* AgBiO2 (P21/m): r2SCAN E_form -0.85 eV/atom
* Fe7Rh (Im-3m): r2SCAN ρ 8.43 g cm⁻³, energy above the lowest-energy combination of other phases 7 meV/atom, cohesive energy 4.84 eV/atom, electronic DOS g(E_F) 0.75 per eV per atom
* tetragonal lithium tungsten fluoride (LiWF₅) (P4/n): r²SCAN+U largest atomic magnetic moment 0.92 μ_B, magnetization 0.00 T, E(lowest non-FM order) − E(FM) -39 meV per magnetic atom
* cubic cesium vanadium telluride (Cs₃VTe₄) (I4̄3m): HSE06 computed E_g 1.70 eV
* NdOH (P21/m): r2SCAN V/N 13.3 Å^3/atom
* BaVO3 (Pm-3m): r2SCAN total magnetic moment per atom 0.20 μB/atom
* cubic Ni-Os-Be compound Ni₈Os₆Be₁₅ (Fm3̄m): r2SCAN V/N 9.4 Å^3/atom
* tetragonal Mo₄TcGeB₂ (I4/mcm): r2SCAN total magnetic moment per atom 0.00 μB/atom
* cubic lithium iron chromium sulfide (LiFeCr₄S₈) (F4̄3m): r2SCAN computed E_g 0.62 eV
* PdBr2 (Pnnm): r2SCAN ρ 4.97 g cm⁻³, cohesive energy 2.66 eV/atom [expt.: PdBr2 (P21/c): density 5.17 g/cm³ (289 K), cohesive energy 2.47 eV per atom (heats of formation)]
* orthorhombic barium iridium hydride (BaIrH₇) (Imm2): r2SCAN total magnetic moment per atom 0.00 μB/atom
* MnSiO3 (C2/c): r²SCAN+U E_form -2.71 eV/atom [expt.: MnSiO3 (P-1): formation enthalpy -1320.9 kJ/mol (298 K)]
* tetragonal strontium thorium fluoride (Sr₂ThF₈) (I4/mmm), no spin: r²SCAN+rVV10 E_form -4.32 eV/atom
* Cs2PbHgF6 (Fm-3m): evGW0 from PBE evGW0 direct band gap 5.38 eV
* orthorhombic thallium copper iron oxide (TlCuFe₂O₄) (Fmm2): r²SCAN+rVV10 V/N 16.0 Å^3/atom
* monoclinic iron difluoride (FeF₂) (C2/m): r²SCAN+U ρ 4.04 g cm⁻³, energy above the lowest-energy combination of other phases 118 meV/atom [expt.: FeF2 (rutile, P42/mnm): density 4.28 g/cm³]
* orthorhombic BaBiO₂Cl (Cmcm): G0W0 with spin-orbit coupling computed E_g 4.73 eV [expt.: band gap 3.71 eV (powder, UV-vis diffuse reflectance)]
* NiAuSb2 (P-3m1): r2SCAN total magnetic moment per atom 0.00 μB/atom
* monoclinic rubidium potassium bismuth oxide (RbKBi₂O₄) (C2): r²SCAN with spin-orbit coupling overall weight of one spin axis in the CB-edge spin texture with the r2SCAN meta-GGA 84 %, valley splitting Δ_v of the valence band edge at the r²SCAN level 0.000 meV
* monoclinic NaCaSbO₄ (P2/c): r2SCAN V/N 15.8 Å^3/atom
* rhombohedral titanium niobium aluminum carbide (Ti₂Nb₄Al₄C₉) (R3̄m): r2SCAN computed E_g 0.00 eV
* trigonal Eu₂SeF₂ (P3̄m1): r2SCAN computed lowest direct bandgap 0.45 eV
* hexagonal thallic chloride (TlCl₃) (P6₃/m): r²SCAN+rVV10 ρ 4.61 g cm⁻³, energy above the lowest-energy combination of other phases 90 meV/atom, cohesive energy 2.42 eV/atom [expt.: TlCl3 (C2/m): cohesive energy 2.23 eV per atom (heats of formation); TlCl3 (monoclinic, C2/m): density 4.7 g/cm³]
* WFe₂ Laves phase: PBE E_form -0.04 eV/atom